Computed values

orthorhombic ordered CdS0.75Se0.25 (No. 31) by HSE06 hybrid DFT -> volume 26.4 Å³ per atom
rhombohedral CuSnBi (No. 166), at 3 GPa by SevenNet-l3i5 (machine-learned potential) -> volume 23.8 Å³ per atom
cubic HgS (No. 221) by PET-OMAD-S (machine-learned potential) -> volume 19.2 Å³ per atom; vs expt.: HgS (F-43m): volume = 25.05 Å³/atom (diffraction)
triclinic Mn2Pt3Pd3 (No. 1) by PET-OMat-S (machine-learned potential) (remark: doubtful) -> volume 15.2 Å³ per atom
tetragonal TlSe (I4/mcm) by DFT (PBEsol) -> volume 27.6 Å³ per atom; vs expt.: volume = 28.02 Å³/atom (diffraction)
hexagonal Zr6SiSb2 (No. 189) by HSE06 hybrid DFT -> volume 21.5 Å³ per atom
monoclinic C10H9BrClNO2 (No. 4), at 4 GPa by r2SCAN+D3(BJ) -> volume 9.0 Å³ per atom; vs expt.: C10H9BrClNO2 (P21) at ambient pressure: volume = 10.69 Å³/atom (110 K, diffraction)
Y5NiSe4 (I4/m), +0.8% biaxial strain in the (001) plane by HSE06 hybrid DFT -> volume 23.9 Å³ per atom